## Ca4AuGa in No. 123, on the lattice of Sr4AuGa
DFT (r2SCAN) results
DOS near EF (about ±0.2 eV): 0.701 states/eV per atom
intraband plasma frequency ωp (isotropic average): 3.661 eV
ab-plane unscreened plasma frequency: 3.943 eV
Drude plasma energy ħω_p along the c axis: 3.017 eV
ρ × λ (directional average): 22.87 10⁻¹⁶ Ω m²
resistivity–mean free path product in the basal plane: 19.76 10⁻¹⁶ Ω m²

## KCs4CuO2Se in No. 123
hybrid DFT (HSE06) results
volumetric mass density: 3.944 g/cm³
mean NN distance: 2.641 Å
a: 5.960 Å
unit cell dimension c: 8.834 Å
mean bond length between the Cs site and its 2 nearest neighbours: 2.999 Å

## Cs2InAs in No. 38
optB88-vdW results
V/N: 43 Å³/atom

## Sc2TeS in R-3m, on the lattice of Y2TeS
DFT (r2SCAN) results
mean NN distance: 2.830 Å
mean bond length between the Sc site and its 3 nearest neighbours: 2.716 Å

## Cu8Al in I4/mmm
EAM (force field) results
compression modulus: 98 GPa

## MgZn3Se3Te in No. 156
PET-MAD-S 1.6 (machine-learned potential) results
G_VRH: 23.71 GPa
Young's modulus (Voigt–Reuss–Hill average): 61.88 GPa
c11: 85.99 GPa
c12: 38.22 GPa
c13: 31.39 GPa
c33: 101.6 GPa

## Ca2MoInN in No. 123
mBEEF results
remark: doubtful: the cell isn't fully relaxed
DOS near EF (about ±0.2 eV): 0.577 states/eV per atom
spin polarisation near the Fermi level: -57.08 %
maximum site-projected spin moment: 1.701 μ_B

## Ba2CuAg3O4 in C2/m
DFT (PBEsol) results
heat of formation: -1.2 eV atom⁻¹

## orthorhombic WSnO4, +1.5% biaxial strain in the (001) plane, other dimensions held
hybrid DFT (HSE06) results
remark: without LO-TO splitting
highest phonon wavenumber at q = 0 (without LO–TO splitting): 996 cm⁻¹
lab value: unstrained WSnO4 (Pnna): highest zone-centre phonon 778 cm⁻¹ (powder, micro-Raman spectroscopy)

## La2AsTe in No. 166, +0.5% biaxial strain in the (11-20) plane
hybrid DFT (HSE06) results
calculated energy gap: 0.0 eV

## BaPdTe2O6 in C2/c
DFT (PBEsol) results
compression modulus: 41 GPa

## YLiGa in No. 194, at 4 GPa
WC results
DOS near EF (about ±0.2 eV): 1.048 states/eV per atom

## Ti2W2N3 in No. 139
DFT (PBEsol) results
frequency of the lowest Γ-point optical mode (negative values denote imaginary frequencies): 96.78 cm⁻¹
e-ph resistivity at 300 K (I ∥ ab): 19.34 μΩ cm
c-axis resistivity due to electron-phonon scattering at 300 K: 16.06 μΩ cm
electron-phonon coupling parameter: 0.536
electron mean free path at 300 K: 5.587 nm

## Pt2CuAl in I4/mmm
WC results
DOS near EF (about ±0.2 eV): 0.235 states/eV per atom
mean Fermi speed: 9.674 10⁵ m/s

## t-zirconium oxide, -2% uniaxial strain along [001]
HSE12 results
calculated Eg^dir: 6.156 eV
lab value: ZrO2 (tetragonal, P42/nmc): smallest direct gap 5.87 eV (film, nanostructure, 5 nm layers in Al2O3 nanolaminate, Al2O3 absorption subtracted, optical transmission and reflection)

## IF5 in Cmc21
QSGW results
calculated Eg^dir: 9.850 eV

## NiHf in No. 11
vdW-DF-cx results
V/N: 16 Å³/atom

## zinc-blende SiGe in No. 216, -0.5% uniaxial strain along [110]
DFT (r2SCAN) results
volumetric mass density: 3.939 g/cm³
mean NN distance: 2.396 Å
minimum distance from Si to its nearest neighbors: 2.396 Å
maximum first-shell bond length around silicon: 2.400 Å
average transverse strain: 0.091 %

## NiCuAl in Imma
DFT (PBEsol) results
compression modulus: 149 GPa

## WVC2 in P-6
DFT (PBEsol) results
bulk resistivity at room temperature: 44 μΩ cm

## TiCuAl in No. 74
MACE-MPA-0 (machine-learned potential) results
G_VRH: 70.40 GPa
Young's modulus (Voigt–Reuss–Hill average): 176.9 GPa
Poisson's ratio (Voigt–Reuss–Hill average): 0.256
longitudinal sound velocity vl (polycrystalline): 6.428 km/s
polycrystalline transverse sound velocity: 3.680 km/s
Debye temperature derived from elastic moduli: 496.5 K

## HgAsP in No. 160
DFT (r2SCAN) results
calculated Eg^dir: 1.555 eV

## Co2Al2SnSi in No. 74
hybrid DFT (HSE06) results
V/N: 15 Å³/atom

## NbRuCu in No. 194
MACE-MPA-0 (machine-learned potential) results
compression modulus: 233 GPa